Calculated properties

monoclinic MgCd<sub>2</sub>ZnO<sub>4</sub> [C2/m] was studied in PBEsol, where its ΔH<sub>f</sub> equals -1.53 eV per atom.

The point defect In<sub>Mg</sub> (site 2 of 2) in rhombohedral SrMg<sub>2</sub>Pt [R3m] (12.5% In) was studied in r²SCAN, where its DOS within ~0.4 eV of E<sub>F</sub> equals 0.509 states/eV per atom.

Within HISS+SOC, the (001) surface of Ca2GeS4 [Fddd] (11.3 Å film) is found to have a calculated VBM–CBM gap of 3.79 eV.

Within HISS, tetragonal Pb<sub>3</sub>SnSe<sub>4</sub>(110) [P4/mmm] (12.1 Å film) is found to have a calculated VBM–CBM gap of 1.46 eV.

The point defect Nb<sub>Cu</sub> in delafossite YCuO<sub>2</sub> [R-3m] (14.3% Nb) was studied in MS1 (remark: doubtful: the cells may differ in a second way, such as a distortion that only some of them made, so their differences needn't come from the stated change), where its maximum atom-resolved spin moment equals 1.074 μB.

Within DD-RSH-CAM, monoclinic Cs<sub>2</sub>PdTe<sub>2</sub> [C2/m] is found to have a calculated VBM–CBM gap of 1.48 eV.

L21 NbCo<sub>2</sub>Al was studied in LDA, where its DOS within ~0.4 eV of E<sub>F</sub> equals 0.712 states/eV per atom, its near-E<sub>F</sub> spin polarization equals -0.83 %, its maximum atom-resolved spin moment equals 0.858 μB, its magneto-crystalline anisotropy energy per atom (positive values indicate an easy axis) equals 0.000 meV per atom, its magnetocrystalline anisotropy energy per unit volume (positive values favor an easy axis) equals 0.000 MJ/m³ and its atomic orbital magnetic moment (most magnetic element) equals 0.036 μB. As measured, NbCo2Al (Fm-3m) has an ordered moment of 0.67 μB (for Co).

tetragonal MnFe<sub>4</sub> [I4/mmm] was studied in MEAM (force field) (remark: without LO-TO splitting), where its maximum zone-center phonon frequency (no LO-TO splitting) equals 277 cm^-1.